Sn4SSeTe2 (#160), +3.6% (11-20) biaxial strain, out-of-plane dimension fixed; optB88-vdW; mean in-plane stress σ∥ (positive = tensile): 2.014 GPa
In2NAs (#160); PBEsol; lowest optical phonon frequency at Γ (imaginary shown as negative): 50.94 cm⁻¹
La2Ge2Se (#166), at 4 GPa; r2SCAN (remark: without LO-TO splitting); highest optical phonon frequency at Γ: 194 cm⁻¹
Tl2AgIrCl6 (#164); PBEsol; calculated smallest direct gap: 1.893 eV
TiZr2Zn3 (P4/mmm); rVV10; electronic density of states near the Fermi level (within about 0.4 eV): 0.645 states/eV per atom
ZrTiAg (I4mm), -1% uniaxial strain along [100]; EAM (force field); atomic volume: 20 Å^3/atom
Ca3GeO5 (#215), using the Sr3GeO5 cell parameters; PBEsol; lowest optical phonon frequency at Γ (imaginary shown as negative): -80.89 cm⁻¹; mean electronic dielectric constant ε∞: 3.579; directionally averaged long-wavelength refractive index: 1.892; Δn (ne − no): 0.000
InGa6P7 (#44), +1.6% (001) biaxial strain; r2SCAN; static εr: 12
Mg4HgS5 (#160); PET-MAD-S 1.6 (machine-learned potential); compression modulus: 57 GPa
Mg3AgZn2 (#123); vdW-DF3-opt2; electronic density of states near the Fermi level (within about 0.2 eV): 0.292 states/eV per atom
TiIr (Cmmm); MACE-MPA-0 (machine-learned potential); atomic volume: 15 Å^3/atom [observed: TiIr (P4/mmm): volume = 14.74 Å³/atom (diffraction)]
Mn3ZnO4 (P-43m); PBEsol (remark: not the ground state); formation energy referenced to the F-43m phases of ZnO and MnO: -18.79 meV atom⁻¹; isotropic Poisson ratio (VRH): 0.427; isotropic aggregate VP: 5.781 km s⁻¹; polycrystalline transverse sound velocity: 2.064 km s⁻¹; Debye temperature from elastic constants: 298.7 K